Computed values

- Li$_5$AgO$_3$ in C2/m, no. 12: r²SCAN ε$_∞$ (r2SCAN) 3.97
- 25-nm-thick Ba-doped Ga$_{20}$In$_{16}$N$_{36}$: VASP (PBE+U) transition level referenced to the VBM 1.021 eV, E$_b$ (electron capture) 0.0597 eV, log10 of the nonradiative SRH lifetime -9.36 s, IQE (1000 A/cm²) 0.536 %
- orthorhombic cesium calcium iodide in Pnma, no. 62: an estimate of Ce³⁺'s light (PBEsol ΔSCF and a learned potential's force constants) estimated Ce³⁺ Stokes shift 0.16 eV, predicted full width at half maximum of each of the two Ce³⁺ emission sub-bands at 300 K 151 meV
- BaPd5 in P6/mmm: PBE formation enthalpy -0.3 eV per atom
- CaY$_2$Pd in Pnma, no. 62: r²SCAN calculated VBM–CBM gap 0.0 eV
- KTa$_2$AsS$_2$ in P6$_3$/mmc, no. 194: r2SCAN+rVV10 average volume per atom 19 Å³ per atom
- BaPt$_2$As$_2$ in P4/nmm, no. 129, (110) facet: r²SCAN surface formation energy 0.7 J m⁻²
- Cs$_3$MnCrO$_8$ in R3m, no. 160: r2SCAN+U magnetization M 0.0 μB per atom
- MnCu4In in P63mc: r²SCAN density 8.55 g cm⁻³, energy relative to the most stable decomposition products -15 meV/atom, cohesive energy E$_c$ 3.60 eV per atom, N(E$_F$) 0.27 per eV per atom
- HfTe$_3$ (hafnium tritelluride) in P2$_1$/m, no. 11: r2SCAN+rVV10 calculated VBM–CBM gap 0.0 eV
- Sc$_2$Ni$_2$Pb in Cmmm, no. 65: r²SCAN formation enthalpy -0.5 eV per atom
- Zn$_2$TeCl$_2$ in I$\bar{4}$m2, no. 119: HSE06 calculated VBM–CBM gap 2.5 eV
- Nb3C2S2 in P-3m1: r²SCAN density 5.89 g cm⁻³, cohesive energy E$_c$ 6.65 eV per atom, N(E$_F$) 0.49 per eV per atom
- Sn$_2$TeO$_7$ in C222$_1$, no. 20, (100) facet: G0W0@r2SCAN, with the vacuum from r2SCAN E$_{vac}$ − E$_{VBM}$ at the G0W0 level 11.64 eV, electron affinity χ at the G_0W_0 level 8.87 eV
- scheelite-type strontium chromate: r2SCAN+rVV10 formation enthalpy -2.6 eV per atom [observed: SrCrO4 (monoclinic, P21/c): formation enthalpy -1435 kJ/mol]
- H|Si2|H at +0.18% strain with 21×10¹² holes per cm²: VASP (PBE, rigid bands) electric-field-induced change in E$_g$ -6 meV, gate bias voltage -1.94 V, capacitive equivalent oxide thickness (CET) 1.69 nm